Computed values

Formula, Symmetry, Functional, Remark, Result, measured
Co3Al2Si3O12, Ia-3d, r²SCAN+D4, -, single-crystal elastic constant C33 326 GPa; single-crystal elastic constant C44 94.9 GPa; single-crystal elastic constant C66 94.9 GPa, -
arsenic triiodide (AsI3), "R-3, no. 148", rev-vdW-DF2, it relaxed far from the starting structure, average volume per atom 36.9 Å³/atom, volume = 40.19 Å³/atom (diffraction)
VCuRb2S4, "Fddd, no. 70", r²SCAN0, -, average volume per atom 26.9 Å³/atom, "volume = 26.55 Å³/atom (293 K, diffraction)"
yttrium lithium fluoride (LiYF4), "I41/a, no. 88", PBE+D3, -, enthalpy of formation -3.81 eV/atom, -